Computed values

Q: What does GW (G0W0@HSE06) give for monoclinic ordered Sn0.25Ge0.75S in Pm?
A: The calculated band gap is 1.60 eV.
When Sn0.25Ge0.75S (Pnma) is measured, the band gap is 1.4 eV (nanostructure, diffuse reflectance).

Task: estimate the HSE06 hybrid DFT result for orthorhombic Cd3ZnSTe3 in Amm2.
Answer: energy of formation -0.59 eV per atom

Task: estimate the r2SCAN+rVV10 result for trigonal HfZrS2Te2 in P-3m1 (+1% biaxial strain in the (0001) plane) (remark: without LO-TO splitting).
Answer: top optical phonon 306 cm⁻¹

Task: estimate the PET-OMAD-S (machine-learned potential) result for rhombohedral CdInPSe in R3m (-4.5% uniaxial strain along [0001]).
Answer: volume 26.1 Å³ per atom

Q: What does PET-OMat-S (machine-learned potential) give for tetragonal YNb2Ge2 in I4/mmm?
A: The bulk modulus is 122 GPa.

Q: What does DFT (PBEsol) give for MgAgAs-type ScAuSn?
A: The mean lattice thermal conductivity at 300 K is 11.31 W/(m K) and the mean lattice thermal conductivity at 300 K with a single isotope of each element is 11.42 W/(m K).
Experiment gives it a thermal conductivity of 11 W/(m K) (polycrystal, 295 K, less the electrons' part, flash diffusivity with Dulong-Petit heat capacity).

Q: What does r2SCAN+rVV10 give for rhombohedral MnS2 in R-3m (+2.4% biaxial strain in the (0001) plane) (remark: without LO-TO splitting)?
A: The top optical phonon is 368 cm⁻¹.
Experimentally, unstrained MnS2 (pyrite, Pa-3) has a highest zone-centre phonon of 480 cm⁻¹ (powder, Raman scattering in diamond anvil cell).

Task: estimate the r2SCAN meta-GGA result for triclinic Be2Al2Si2P5N in P1 (-2.4% uniaxial strain along [100]) (remark: without LO-TO splitting).
Answer: top optical phonon 685 cm⁻¹